Calculated properties

## In3VSe4 in I-43m
HSE06 hybrid DFT results
density: 5.146 g/cm^3
nearest-neighbor distance averaged over all atoms: 2.596 Å
a: 7.714 Å
⟨d⟩ from the In site to its 4 NNs: 3.150 Å

## M'-type LuO4Ta
r2SCAN meta-GGA results
a: 5.055 Å
lattice constant b: 5.426 Å
c-axis length: 5.232 Å
density: 9.771 g/cm^3
nearest-neighbor distance averaged over all atoms: 1.965 Å
angle β between the conventional lattice vectors a and c: 96.04 degrees
lab value: a = 5.237, b = 5.424, c = 5.058 Å (M'-type fergusonite, P2/a, ceramic, P2/a setting, powder XRD, on the paper's own axes); LuO4Ta (phase not stated): density = 9.75 g/cm³

## As2NbTa in Imm2, orthorhombic
PBEsol+DMFT results
largest local d moment surviving at long times in the paramagnet: 0.060 Bohr magnetons
largest instantaneous d-shell magnetic moment: 1.728 Bohr magnetons
quasiparticle mass enhancement factor m*/m_b: 1.049

## pyrochlore O7Sc2Si2 in Fd-3m, cubic, -3% (111) biaxial strain, out-of-plane dimension fixed
r2SCAN meta-GGA results
nearest-neighbor distance averaged over all atoms: 1.801 Å
shortest O–neighbor distance in the first coordination shell: 1.729 Å
first-shell O bond distance (max.): 1.982 Å